DFT results

Calculations on Rb2VCl3F (Immm) (+1.6% uniaxial strain along [001]) with PBE0-1/3 (remark: not the ground state) yield a maximum atom-resolved spin moment of 2.696 Bohr magnetons.

With optB88-vdW, we obtain for Ni2SiO4 (Fd-3m) (+1.6% biaxial strain in the (110) plane, other dimensions held) a maximum atom-resolved spin moment of 1.563 Bohr magnetons. As measured, unstrained Ni2SiO4 (Pnma) has an ordered moment of 2.03 μB (for Ni, 2 K, neutron powder diffraction).

Calculations on RbCrTe2 (R3m) with SCAN yield a maximum atom-resolved spin moment of 3.361 Bohr magnetons.

With HSE06+D3, we obtain for VMgCaI6 (P312) (-1% equibiaxial strain in (0001)) a maximum atom-resolved spin moment of 2.673 Bohr magnetons, an E(ε) − E(0) of 1.295 meV per atom and a mean in-plane stress σ∥ (positive = tensile) of -0.533 GPa.

Calculations on CrAuS2 (R-3m) (-1% equibiaxial strain in (10-10)) with WC yield a maximum atom-resolved spin moment of 2.845 Bohr magnetons.

Calculations on FeLaSr2O6 (Fm-3m) with SCAN (remark: not the ground state) yield a maximum atom-resolved spin moment of 2.601 Bohr magnetons.

With LDA+U+SOC, we obtain for CrPbInF6 (P3) a maximum atom-resolved spin moment of 2.950 Bohr magnetons and a largest orbital moment magnitude on any atom of 0.044 Bohr magnetons.

With PBEsol, we obtain for AuCoSr4 (P4/mmm) (remark: doubtful) a maximum atom-resolved spin moment of 0.001 Bohr magnetons and a spin polarization near EF of -25.76 %.